Simulation summary

Compound & Symmetry & System & Theory & Remark & Result & measured \\
\hline
VCu2S4 & P-42m & two-dimensional structure, 1 ML & DFT (LDA) & - & WF 6.0 eV & - \\
Al5CuPtSr & Imm2 & (010) facet, 14.6 Å thick layer & DFT (r2SCAN) & - & WF 3.9 eV & - \\
Mo3TiSTe7 & Pm & neutral antisite Mo on the Te sublattice (site 4 of 7), supercell of 24 atoms & BEEF-vdW & - & average DOS within approximately ±0.4 eV of the Fermi level 0.578 states/eV per atom & - \\
RuAl8 & I4/mmm & (001) surface, 7.8 Å film & DFT (LDA) & - & WF 4.3 eV & - \\
Co2Fe3 & I4/mmm & - & DFT (PBEsol) & - & length of lattice vector a 2.798 Å; cell length c 14.08 Å; density ρ 8.601 g/cm³; average nearest-neighbor distance ⟨dNN⟩ 2.425 Å; shortest interatomic contact 2.424 Å & - \\
PdPtSi4 & R-3m & (11-20) facet, 6.1 Å thick layer & DFT (r2SCAN) & - & average DOS within approximately ±0.2 eV of the Fermi level 0.328 states/eV per atom & - \\
half-Heusler PbPtHf & - & - & PET-MAD-S 1.6 (machine-learned potential) & - & bulk elastic modulus 128 GPa & - \\
β-FeSO4 & - & neutral interstitial Li atom, 48-site supercell, all Δμ = 0 relative to the elemental phases & hybrid DFT (HSE06) & doubtful: it includes the strain energy of another functional's geometry & formation energy 0.4 eV & - \\
Sn2MoHfSe8 & C2/m & two-dimensional structure, 2-layer-thick film & DFT (PBEsol) & not the ground state & calculated energy gap 0.0 eV & - \\
La2BiSbO8 & I-4 & - & DFT (r2SCAN) & doubtful: the cell and its end members may not have kept one structure & ΔH_mix relative to LaBiO4 (I41/a) and LaSbO4 (I41/a) 3.618 meV atom⁻¹ & - \\
TaMoWAl & I4/mmm & - & EAM (force field) & doubtful: it relaxed to a cell whose proportions differ from the given one's by over 8% & Debye temperature ΘD from the average sound velocity 320.8 K & - \\
Au6CuAl2 & Fmmm & (010) surface, 11.2 Å film & HSEsol & - & average DOS within approximately ±0.2 eV of the Fermi level 0.245 states/eV per atom & - \\
V3NbO8 & C2/m & - & hybrid DFT (HSE06) & - & net magnetization 0.3 Bohr magnetons per atom & - \\
L1₁-ordered CuPt & - & Cd atom occupying a Pt lattice site, 25% Cd-doped & hybrid DFT (HSE06) & - & average DOS within approximately ±0.4 eV of the Fermi level 0.310 states/eV per atom & - \\
MnB & I41/amd & - & DFT (PBEsol) & - & volume 8 Å³/atom & MnB (Pnma): volume 8.59 Å³/atom (300 K, diffraction) \\
Sc2NiAl4Si2 & - & (001) film, about 9 Å thick (on the ordered crystal's own axes), with Lu for the outermost Sc & TM & doubtful: the cell isn't fully relaxed & average DOS within approximately ±0.2 eV of the Fermi level 0.558 states/eV per atom & - \\